Simulation summary

rev-vdW-DF2 run on H2NiO2 [P-3m1, #164] finished: volume = 7.6 Å^3/atom [experimental value: volume = 7.80 Å³/atom (293 K, diffraction)]
GGA-PBEsol run on NiSi [Pmmn] finished: volume = 11.3 Å^3/atom [experimental value: NiSi (Pnma): volume = 12.09 Å³/atom (diffraction)]
HLE17 run on C8O4S2 [Pnnm, #58], with the lattice vectors of C8O4Se2 (remark: doubtful) finished: electron effective mass m* = 4.32 m_0
GGA-PBEsol run on Sc-Ru-Ni compound Sc2RuNi [Fm-3m, #225] finished: density of states within about 0.2 eV of the Fermi energy = 0.431 states/eV per atom, average vF = 4.355 10⁵ m/s